First-principles data

In2 Zn1 in I4/mcm
functional: DFT (PBEsol)
remark: without LO-TO splitting
highest-frequency Γ mode without LO–TO splitting: 160 cm⁻¹

C2 N2 in Pbca
functional: RS-DDH
computed electronic band gap: 8.64 eV

In1 Ta3 in Pm-3n
functional: HSE12s
computed electronic band gap: 0.00 eV

Cd3 Mg2 S3 Se2 in R3m
functional: PET-MAD-S 1.6+D3(BJ) (machine-learned potential)
E_form: -1.13 eV per atom

ellisite (Tl3AsS3) in R3m
functional: MS0
atomic volume: 28.3 Å³ per atom
expt.: volume = 26.41 Å³/atom (diffraction)

wurtzite CdSe, -2% biaxial strain in the (10-10) plane
functional: PET-OMat-S (machine-learned potential)
elastic strain energy: 5.040 meV atom⁻¹
mean in-plane stress σ∥ (positive = tensile): -1.347 GPa

stannite-type Cu2ZnGeS4
functional: hybrid DFT (HSE06)
computed minimum direct band gap: 1.765 eV
expt.: band gap = 2.25 eV (stannite, 300 K, direct)

rocksalt ZnTe in Fm-3m
functional: DFT (PBEsol)
electronic DOS in a window of about ±0.2 eV centered on the Fermi energy: 0.503 states/eV per atom

Ag2 Be1 O4 Sn1 in I-4
functional: MACE-MPA-0 (machine-learned potential)
Voigt–Reuss–Hill shear modulus: 17.40 GPa
Hill-averaged Young's modulus: 49.12 GPa
C11: 125.5 GPa
C12: 94.77 GPa
C13: 78.21 GPa
C33: 98.85 GPa

Y4GeO8 in C2/m
functional: r2SCAN+rVV10
E_form: -3.34 eV per atom

As1 Bi2 Ga3 in I-4m2
functional: hybrid DFT (HSE06)
electronic DOS in a window of about ±0.2 eV centered on the Fermi energy: 0.016 states/eV per atom

Co2 Hf1 Si2 in I4/mmm
functional: DFT (LDA)
E_form: -0.86 eV per atom

ordered Mg0.2Cd0.8S in R3m
functional: hybrid DFT (HSE06)
lowest optical phonon frequency at Γ (imaginary shown as negative): 31.54 cm⁻¹

CsAuZnSe2 in Cmme
functional: DFT (PBEsol)
polycrystalline shear wave velocity: 1.215 km/s
Debye temperature from elastic wave velocities: 133.3 K

Nb1 O5 V1 in P21/m
functional: DD-r2SCANH
computed electronic band gap: 3.72 eV

Cu1 O4 Sr2 in I4/mmm
functional: DFT (r2SCAN)
remark: without LO-TO splitting
highest-frequency Γ mode without LO–TO splitting: 554 cm⁻¹